DFT results

## BAl4PSb2As2 (Pm)
HSE12s results
theoretical Eg: 0.41 eV

## (110) CsIF surface (I4/mmm), thickness t = 9.3 Å
HSE06 hybrid DFT results
surface energy per unit area: 0.05 J/m²

## cobalt zinc silicide (Co2ZnSi) (P4/mmm), (110) face, thickness t = 15.2 Å
HSE06 hybrid DFT results
density of electronic states g(E) within roughly 0.2 eV on either side of the Fermi level: 0.304 states/eV per atom

## Ba2GeSe4 (P21/m), Fe_{Ge}, 1 out of 4
DFT (PBEsol) results
substitution energy E_sub: 0.87 eV

## TaMoAs4 (P2/m)
HSE06 hybrid DFT results
theoretical Eg: 0.00 eV

## KHfBr2Cl (Cmcm)
MS-B86bl results
remark: doubtful: it includes the strain energy of another functional's geometry
formation energy: -1.26 eV atom⁻¹

## TaFe4In (F-43m)
TPSS results
density of electronic states g(E) within roughly 0.4 eV on either side of the Fermi level: 0.735 states/eV per atom
degree of spin polarisation around EF: -0.16 %
largest single-site spin moment (m_max): 1.930 Bohr magnetons

## HfRhNi4 intermetallic (F-43m)
HSE06 hybrid DFT results
density of electronic states g(E) within roughly 0.4 eV on either side of the Fermi level: 0.639 states/eV per atom

## MgZn3S4 (I-42m), Se substituting for S, 1 in 16
r2SCAN meta-GGA results
remark: doubtful
theoretical width of the largest electronic gap close to EF: 2.923 eV
expt.: Zn0.75Mg0.25S (alloy, P63mc): band gap 3.95 eV (film, 300 K, optical transmission)

## hafnium platinum oxide (HfPt2O6) (P-31m)
r²SCAN+D3(BJ) results
theoretical width of the largest electronic gap close to EF: 2.063 eV
theoretical highest occupied to lowest unoccupied eigenvalue gap: 2.063 eV

## barium tin germanide (Ba2SnGe) (P21/m), neutral Vac_{Ba} (next to 8 Ba, 3 Ge and 4 Sn), 32-atom simulation cell, with respect to the elemental phases
HSE06 hybrid DFT results
remark: doubtful: it includes the strain energy of another functional's geometry
ΔEf: 2.26 eV

## (010) SnGe4Te5 surface (Cm), thickness t = 8.4 Å
rVV10 results
E_vac − E_CBM: 4.16 eV

## Zr3PdCu2Al3 (P31m), neutral Cu-on-Al antisite, 27-atom cell
r2SCAN meta-GGA results
average outward displacement of the defect's nearest neighbors: -0.016 Å
max. displacement of host atoms: 0.074 Å

## CaCo2SiP (I4mm), neutral Co-on-Si antisite, 25-atom cell
DFT (PBEsol) results
density of electronic states g(E) within roughly 0.4 eV on either side of the Fermi level: 0.679 states/eV per atom

## W3TaMo2Al2 intermetallic (Pmm2)
DFT-LDA results
formation energy: -0.18 eV atom⁻¹

## Pd6AuZn2 (Fmmm), (010) surface, 10.9 Å film
r²SCAN+SOC results
density of electronic states g(E) within roughly 0.2 eV on either side of the Fermi level: 0.543 states/eV per atom

## cesium thallium fluoride (CsTlF2) (C2/m), (010) face, thickness t = 8.3 Å
mTASK results
remark: doubtful
theoretical direct gap Eg,dir: 5.522 eV

## In2Au2Sn (P21/m), (010) surface, 4.7 Å film
HSE06 hybrid DFT results
density of electronic states g(E) within roughly 0.2 eV on either side of the Fermi level: 0.561 states/eV per atom

## strontium indium gold nitride (Sr4InAu3N4) (I4mm)
r2SCAN meta-GGA results
formation energy: -0.38 eV atom⁻¹

## TaNi7 (P-6m2), neutral N interstitial, 24-atom cell
r2SCAN meta-GGA results
max. displacement of host atoms: 0.155 Å

## hafnium zirconium boride (HfZrB4) (P6/mmm), (11-20) face, thickness t = 7.9 Å
HSE06 hybrid DFT results
remark: doubtful: it includes the strain energy of another functional's geometry
surface energy per unit area: 3.86 J/m²

## tetragonal strontium titanate (I4/mcm), Au_{Ti}, 1 out of 8
WC results
remark: doubtful
total spin moment per cell: 0.070 Bohr magnetons
largest single-site spin moment (m_max): 0.027 Bohr magnetons

## (100) Pt5NiGeSi2 surface (I-4m2), thickness t = 5.8 Å
HISS results
remark: doubtful: the cell's symmetry or starting geometry may have kept it from a lower structure
density of electronic states g(E) within roughly 0.2 eV on either side of the Fermi level: 0.264 states/eV per atom

## titanium indium sulfide (Ti3InS6) (P-3m1), As_{S} (site 1 of 3), 1 out of 18
DFT-LDA results
density of electronic states g(E) within roughly 0.4 eV on either side of the Fermi level: 0.378 states/eV per atom